NbVZn6 [P4/mmm] was studied in SevenNet-0 (machine-learned potential), where its wavenumber of the lowest-lying optical phonon at the Brillouin zone centre (negative if imaginary) equals 93.19 cm^-1. When LiBaF3 (Pm-3m) is measured, the bulk modulus is 74.24 GPa (cubic, 293 K, adiabatic, from single-crystal elastic constants, ultrasonic pulse). cubic perovskite LiBaF3 was studied in SevenNet-0+D3(BJ) (machine-learned potential), where its bulk modulus B_0 equals 68 GPa. Within MACE-MPA-0 (machine-learned potential), SiGe3 [P-6m2] (-1% uniaxial strain along [1-100]) (remark: without LO-TO splitting) is found to have a maximum zone-center phonon frequency (no LO-TO splitting) of 394 cm^-1. Within DFT-PBEsol, ordered CdSe0.25Te0.75 [Pmm2] is found to have a m_h* (harmonic average over directions) of 0.134 m_0. As measured, CdCO3 (R-3c) has a bulk modulus of 98 GPa (powder, 295 K, X-ray P-V data to 7.3 GPa). Within PBE+U, otavite (CdCO3) [R-3c] is found to have a bulk modulus B_0 of 100 GPa. ScAlB2N4 [Pm] (-3% uniaxial strain along [001]) was studied in SevenNet-0 (machine-learned potential), where its strain-induced change in total energy equals 6.865 meV per atom and its stress along the uniaxial loading direction (positive for tension) equals -8.326 GPa. Within PET-OMat-S+D3(BJ) (machine-learned potential), La3ReO8 [Cmcm] (under +2.25% shear between [010] and [100]) is found to have a strain-induced change in total energy of 1.558 meV per atom and a shearing stress of 1.594 GPa. MoWP2Br2 [P-6m2] was studied in rVV10, where its computed bandgap energy equals 0.00 eV. ordered Sc0.5Al0.5N [R3m] (at 1.5 GPa) was studied in DFT-PBEsol, where its atomic volume equals 12.2 Å³/atom. Within DFT-PBE, TiVO4 [Cm] (under uniaxial strain of +2% in the [010] direction) is found to have a longest Ti–neighbour distance in the first coordination sphere of 2.148 angstrom and an average transverse strain of -0.550 %. ordered Ge0.75Sn0.25 [P3m1] was studied in LAK, where its formation energy equals 0.06 eV/atom. Within PBE+D3(BJ), InB2As3 [P-6m2] (at 1 GPa) is found to have a computed bandgap energy of 0.00 eV.